Computed values

## antifluorite Rb2Te [Fm-3m]
PET-OMAD-S (machine-learned potential) results
volume: 49.9 Å^3/atom

## CdCl2-type CdBr2 [R-3m], +1.5% uniaxial strain along [11-20]
LDA results
volume: 27.1 Å^3/atom

## sphalerite ZnSe, -0.75% equibiaxial strain in (001)
r2SCAN+D3(BJ) results
volume: 22.2 Å^3/atom
expt.: unstrained ZnSe (F-43m): volume = 22.76 Å³/atom (diffraction)

## CaBe2P2 [P-3m1]
PET-OMAD-S (machine-learned potential) results
volume: 15.6 Å^3/atom

## TaGe3 [I4/mmm]
r2SCAN results
volume: 17.1 Å^3/atom

## AlBP2 [R3m]
PBE results
volume: 16.2 Å^3/atom

## CdGeO3 ilmenite
AM05 results
volume: 11.6 Å^3/atom
expt.: CdGeO3 (C2/c): volume = 13.41 Å³/atom (diffraction)

## Ta2VCN2 [P3m1]
PBE results
volume: 10.4 Å^3/atom

## In2BP3 [I-4m2]
PBE+D3 results
volume: 20.5 Å^3/atom

## Na4Br3F [Pm-3m]
PBEsol results
volume: 23.6 Å^3/atom

## LuNiC2 [Amm2]
PBEsol results
volume: 11.2 Å^3/atom

## rocksalt CaS [Fm-3m]
PBE+D3(BJ) results
volume: 22.6 Å^3/atom
expt.: volume = 23.03 Å³/atom (diffraction)